At the DD-r2SCANH with spin-orbit coupling level, AlCl4Cu (P-42c) shows a DD-r²SCANH direct–fundamental gap difference Eg,dir − Eg of 0.11 eV. At the DFT-r2SCAN level, Bi4Ge3O12 (I-43d) shows a mass density of 7.06 g/cm3, a decomposition energy (negative if stable) of -25 meV/atom and a cohesive energy of 4.49 eV atom⁻¹. Measurements on it find a density of 7.13 g/cm³ (cubic). According to r2SCAN, from the optical spectrum, CuGa2Rh (Fm-3m) has a plasma frequency of the conduction electrons of 7.63 eV. According to Boltzmann equation in r2SCAN+rVV10, Hg2Se3Zn (Imm2) (temperature: 300) has a mean phonon Γ/ω (r2SCAN+vdW, 300 K) of 7.5 % and a coherence fraction κC/(κP + κC) at 300 K in vdW-corrected r2SCAN of 16.07 %. According to DFT-HSE06, ZnAl2Se4 (Fd-3m) has a theoretical minimum vertical gap between the valence and conduction bands of 2.58 eV and a theoretical Eg (with SOC) of 2.39 eV. Measurements on ZnAl2Se4 (I-4) find a band gap of 3.52 eV (at 13 K, by optical spectroscopy, on a single crystal) and a band gap of 3.52 eV (13 K, optical energy gap). At the DFT-r2SCAN level, TbAu2TlAs2 (P63/mmc) shows a mass density of 10.36 g/cm3, a decomposition energy (negative if stable) of 68 meV/atom and a total density of states (TDOS) at EF of 0.23 per eV per atom. According to DFT-r2SCAN, ZrIrAl5 (P4/mmm) has a net magnetization of 0.00 μB/atom. According to r2SCAN+rVV10, CuO2Rb5S (P4/mmm) has an E_f of -1.18 eV atom⁻¹. At the DFT-r2SCAN level, a (113)-oriented surface of In2PPt8 (P4/mmm) shows an E_surf of 1.46 J/m². According to DFT-HSE06, AgHg2InSe4 (I-42m) (temperature: 300) (remark: k-mesh untested) has a lattice thermal conductivity along the most conductive direction at 300 K from the Boltzmann transport equation with HSE06 of 0.87 W/m-K, a direction-averaged LTC in the isotopically pure limit at 300 K (phonon BTE at the HSE06 level) of 0.85 W/m-K, a lattice thermal conductivity κa at 300 K (Boltzmann transport, HSE06 hybrid functional) of 0.87 W/m-K, a lattice thermal conductivity along the b axis at 300 K from the Boltzmann transport equation with HSE06 of 0.87 W/m-K and a lattice thermal conductivity along the c axis at 300 K (BTE, HSE06) of 0.80 W/m-K. At the r2SCAN+rVV10 level, Te4Zr (P2_1/m) shows a theoretical difference between the minimum direct gap and the fundamental band gap of the freestanding monolayer of 0.03 eV, a depth of the highest occupied state below the vacuum level in an isolated layer of 4.68 eV, a ΔE_vac across an isolated layer of 0.00 eV, a theoretical bandgap difference ΔEg (isolated layer minus bulk crystal) of 0.18 eV and an isolated-layer net areal moment density m/A of 0 μB per nm². At the DFT-r2SCAN level, Ba3Pd6In5 (Immm) shows a clean-limit λL (r2SCAN, SOC-corrected where applicable) of 67 nm, a ξ_clean (r²SCAN, incl. spin-orbit coupling correction, if any) of 505 nm, a λ × mean-squared phonon energy from r2SCAN (SOC correction included, if any) of 51 meV², an α²F-weighted log-average phonon energy from r2SCAN, including any correction for SOC of 7.3 meV and a clean-limit depairing current density of 4.4 MA/cm². At the Boltzmann equation in r2SCAN level, Mg2CdZnO4 (I-42m) shows a fraction of the phonon thermal conductivity carried by interband tunneling at 300 K (r2SCAN BTE) of 1.14 %, a max/min LTC anisotropy at 300 K (DFT-r2SCAN + BTE) of 1.77, a lowest directional κL at 300 K (r2SCAN, phonon BTE) of 14.43 W/m-K, an average frequency-normalised phonon linewidth at 300 K (Boltzmann transport, r2SCAN) of 0.87 % and an average lattice thermal conductivity at 300 K (r2SCAN) of 21.8 W/m-K. At the r2SCAN's bands fitted to HSE06's (with spin-orbit coupling) level, Ba11(CN2)2N6 (Pnn2) (temperature: 900, bands: hse06, carriers: holes, doping: 19) shows a HSE06+SOC band gap of the bands used of 1.18 eV. At the r2SCANh level, ZnIn2SnP4 (I-42m) shows a theoretical energy band gap of 1.60 eV. At the DFT-r2SCAN level, CdCu2In2Se5 (C222_1) shows a G-modulus of 21 GPa and an elastic modulus of 57 GPa. At the TASK level, LiNbO2 (P6_3/mmc) shows a theoretical energy band gap of 1.96 eV. At the DFT-r2SCAN level, B2Fe5Y (Immm) shows a mass density of 6.87 g/cm3, a decomposition energy (negative if stable) of 27 meV/atom, a cohesive energy of 5.19 eV atom⁻¹ and a total density of states (TDOS) at EF of 0.37 per eV per atom. At the PBEsol, with HSE06's band energies level, cubic InP (F-43m) shows an acoustic scattering fraction of the p-type resistivity ρac/ρ (nearest 5%) of 25 %, a hole momentum relaxation time of 69 fs, a hole mobility along the highest-mobility axis (full matrix elements) of 220 cm2/V·s, a magnitude of the Seebeck coefficient at a hole concentration of 10¹⁸ cm⁻³ in that model of 440 μV K⁻¹, a m*_DOS,h (HSE06 bands) of 0.87 m_e and a hole weighted mobility μw of 180 cm2/V·s. At the DFT-HSE06 level, O12Sr4TiZr3 (P-1) shows an E_f of -3.37 eV atom⁻¹. According to DFT-HSE06, O'3-NaNiO2 (C2/m) has an E_f of -1.35 eV atom⁻¹. At the r2SCAN, with independent particles level, N5Ti6 (C2/m) shows an imaginary part of the film's refractive index at 193 nm of 1.77, a thin-film refractive index (n) at λ = 193 nm of 2.12 and an absorber thickness for OD = 3 at λ = 193 nm of 59 nm. At the r2SCAN+rVV10 level, FeSi-type GeRu shows a net magnetization of 0.00 μB/atom. At the DFT-r2SCAN level, Al2Ca3P4 (C2/c) shows a cell volume per atom of 22.2 Å³ per atom. According to r2SCANh, BeS4Zn3 (I-42m) has a low-frequency dielectric constant of 8.1. At the G0W0 with the Bethe-Salpeter equation (from r2SCAN) level, O11SrTa4 (P6_322) (remark: estimated for the indirect exciton, with the direct one at 4.98 eV) shows a theoretical optical gap E_opt from G_0W_0 plus the Bethe-Salpeter equation of 4.85 eV. According to r2SCAN+rVV10, BiCoHf (Pmma) has an E_f of -0.24 eV atom⁻¹. According to r2SCAN+rVV10, CdSSe4Zn4 (R3m) has an E_f of -0.82 eV atom⁻¹. At the DFT-HSE06 level, rhodochrosite (CMnO3) (R-3c) shows a theoretical energy band gap of 5.37 eV. At the Boltzmann equation in PET-MAD, on a structure that the potential relaxed and DFT didn't level, Ag2S4SiZn (I-42m) (temperature: 300) shows a mean LTC at 300 K (phonon Boltzmann equation, machine-learned force field) of 0.981 W/m-K, a MLIP-BTE lattice thermal conductivity κL in the best-conducting direction at 300 K of 1.09 W/m-K, a min. principal κL (300 K, BTE, MLIP) of 0.77 W/m-K, a κL anisotropy (max/min) at 300 K from the phonon BTE with an ML potential of 1.42, a direction-averaged LTC in the isotopically pure limit at 300 K (MLP-based phonon BTE) of 0.99 W/m-K and a MLIP-predicted mean relative line width of the phonon modes at 300 K from the Peierls-Boltzmann equation of 5.38 %. According to DFT-r2SCAN, a (010)-oriented surface of CdMg3O4 (Pmn2_1) has an E_vac − E_VBM of 5.71 eV. At the an optimally tuned hybrid (PBE-based, with a spin-orbit correction) level, AgCuZnSiTe4 (I-4) shows a min. direct gap minus Eg (optimally tuned hybrid DFT) of 0.00 eV.